Calculated properties

| compound | symmetry | system | expt. | theory | remark | calculated direct gap Eg,dir [eV] |
|---|---|---|---|---|---|---|
| trigonal CsYSnCl6 | P312, #149 | (11-20) surface, 7.2 Å thick layer | - | HSE06 | - | 4.950 |
| monoclinic TcCl3 | C2/m, #12 | free-standing 2D crystal, 3-layer slab | - | HSE06+D3(BJ) | doubtful | 1.053 |
| RbMgAgTe2 | I-4m2 | (100) surface, 11.2 Å film | - | r2SCAN | - | 1.208 |
| rhombohedral KTaO3 | R-3, #148 | (11-20) surface, 8.1 Å thick layer | bulk KTaO3 (Pm-3m): smallest direct gap 4.15 eV (295 K, spectroscopic ellipsometry) | PBEsol | - | 4.304 |
| SrI2 | R-3m | sheet, 3 layers | - | HSE06+D3 | - | 5.163 |
| monoclinic Pb2Sn4S3Se3 | P2/m, #10 | (1 1 0) surface, 7.2 Å thick layer | - | HSE06 | - | 0.997 |
| orthorhombic YTaN2O | Pmc21, #26 | (1 1 0) surface, 6.3 Å thick layer | bulk YTaN2O (alloy, Pnma): band gap 2.1 eV (diffuse reflectance) | HSE06 | - | 3.295 |
| rock-salt NaCl | - | (0 0 1) surface, 14.0 Å thick layer | bulk NaCl (rock salt, Fm-3m): band gap 8.75 eV (mostly low-temperature values) | HSE06@PBE | - | 6.398 |
| monoclinic Ta2SnO6 | C2/m, #12 | (1 1 0) surface, 10.6 Å thick layer | - | HISS | - | 4.205 |
| rhombohedral MgY2GeO6 | R-3, #148 | (11-20) surface, 8.1 Å thick layer | - | HSE06 | - | 4.999 |
| monoclinic La2ScInO6 | P21/c, #14 | - | - | PBEsol | - | 3.690 |
| monoclinic Sb2S3 | P21/m, #11 | free-standing 2D crystal, 1L | bulk Sb2S3 (Pnma): smallest direct gap 1.72 eV (single crystal, direct, optical absorption) | rVV10 | - | 1.043 |